{"compound": "P4 Pt4 Zr3", "space_group": "No. 121", "method": "r2SCAN", "formation energy from the elements [eV atom⁻¹]": -0.92}
{"compound": "Pt1 S1 Se3 Ta1", "space_group": "No. 156", "method": "HSE06+D3(BJ)", "formation energy from the elements [eV atom⁻¹]": -0.71}
{"compound": "InSc3N4", "space_group": "R3m", "system": "+1.2% biaxial strain in the (0001) plane", "method": "GW (G₀W₀@r²SCAN)", "computed band gap E_g [eV]": 2.63}
{"compound": "C₄H₁₀Br₂CuN₁₀", "space_group": "No. 2", "method": "r²SCAN+D3(BJ)", "atomic volume [Å³ per atom]": 10.6, "observed": "volume 11.06 Å³/atom (295 K, diffraction)"}